ordered Hf0.5Ti0.5MoO5 (P-1, No. 2), +1.6% uniaxial strain along [001]
functional: r2SCAN meta-GGA
volume per atom: 15.4 Å³/atom

FeRh2Al (P4/mmm)
functional: DFT (PBEsol)
bulk modulus: 218 GPa

Ca2Rh3Zn (R-3m)
functional: DFT (PBEsol)
formation enthalpy: -0.43 eV per atom

PbGe3Te4 (Pm, No. 6)
functional: r2SCANh
calculated electronic band gap: 1.06 eV

Fe6CN2 (P-31m), at 10 GPa
functional: DFT (PBEsol)
DOS near E_F (about ±0.2 eV): 1.050 states/eV per atom
spin polarisation in the vicinity of the Fermi level: -46.54 %
largest atomic spin magnetic moment: 1.313 μB
magnetocrystalline anisotropy K per atom (K > 0 for an easy axis): -0.054 meV atom⁻¹
K_u: -0.983 MJ/m³
orbital moment of the most magnetic element: 0.014 μB

Fe3Sn (P63/mmc, No. 194), +1% uniaxial strain along [1-100], other dimensions held
functional: DFT (PBEsol)
DOS near E_F (about ±0.2 eV): 0.664 states/eV per atom
spin polarisation in the vicinity of the Fermi level: -4.73 %
largest atomic spin magnetic moment: 2.261 μB
E_strain: 0.927 meV atom⁻¹
uniaxial normal stress (compression negative): 2.035 GPa
lab value: unstrained Fe3Sn (P63/mmc): ordered moment = 2.2 μB (for Fe, saturation magnetisation)

MnAsS4 (C2/m, No. 12), spins parallel
functional: r2SCAN+rVV10
volume per atom: 19.2 Å³/atom

InGa6P4Sb3 (Cm, No. 8)
functional: r2SCAN meta-GGA
minimum first-shell coordination distance d_min of P: 2.351 Å
maximum first-shell P–neighbour separation r_max: 2.565 Å

C14 TiCr2 (P63/mmc), -1% biaxial strain in the (0001) plane
functional: DFT (PBEsol)
volume per atom: 12.9 Å³/atom
lab value: unstrained TiCr2 (P63/mmc): volume = 14.05 Å³/atom (diffraction)

Ga4NbSe8 (C2/m)
functional: N12
DOS near E_F (about ±0.4 eV): 0.239 states/eV per atom

BaNiSn2 (Cmcm, No. 63)
functional: SevenNet-l3i5 (machine-learned potential)
volume per atom: 26.9 Å³/atom

K2YBiS4 (P2/m, No. 10)
functional: DFT (PBEsol)
remark: doubtful
hole effective mass (harmonic mean over directions): 0.865 m_0

In6WO12 (R-3, No. 148), +3.6% uniaxial strain along [0001], other dimensions held
functional: r2SCAN meta-GGA
calculated direct band gap: 2.499 eV

Hf5ZrSe3 (R3), on the lattice of Hf5ZrS3
functional: MS-B86bl
calculated electronic band gap: 0.00 eV

TiMo3S6Te2 (P3m1), -1.6% biaxial strain in the (0001) plane
functional: r2SCAN+D3(BJ)
volume per atom: 19.3 Å³/atom

TiNiSi-type MnCoGe
functional: r2SCAN meta-GGA
net magnetic moment μ: 1.34 Bohr magnetons per atom
lab value: saturation moment per atom = 1.287 μB (orthorhombic TiNiSi-type, literature measurement)

Pt2Ni3 (I4/mmm, No. 139)
functional: DFT (PBEsol)
formation enthalpy: -0.05 eV per atom

Au2CuIn (P4/mmm)
functional: PBEsol+SOC
DOS near E_F (about ±0.2 eV): 0.296 states/eV per atom

Sr4CaHg (P4/mmm, No. 123)
functional: DFT (PBEsol)
formation enthalpy: -0.19 eV per atom

Cd2PtSn (Cmc21)
functional: MACE-MPA-0 (machine-learned potential)
Hill shear modulus: 18.33 GPa
E_VRH: 50.59 GPa
Poisson's ratio (Voigt–Reuss–Hill average): 0.380
isotropic aggregate V_P: 3.013 km/s
polycrystalline shear wave velocity: 1.326 km/s
Debye temperature derived from elastic moduli: 160.4 K

Pb4CdTe5 (I4/mmm, No. 139), -1% biaxial strain in the (001) plane
functional: DFT (PBEsol)
E_strain: 2.666 meV atom⁻¹
mean in-plane stress σ_∥ (positive = tensile): -1.316 GPa

AlPSiS (P3m1, No. 156)
functional: LDA+SOC
conduction-band effective mass: 0.56 m_0

PbSnTe2 (P4/mmm, No. 123), -0.75% biaxial strain in the (001) plane
functional: N12-SX
calculated direct band gap: 0.340 eV

LaAuOS (Cmme, No. 67)
functional: LDA+U+SOC
hole effective mass (harmonic mean over directions): 0.252 m_0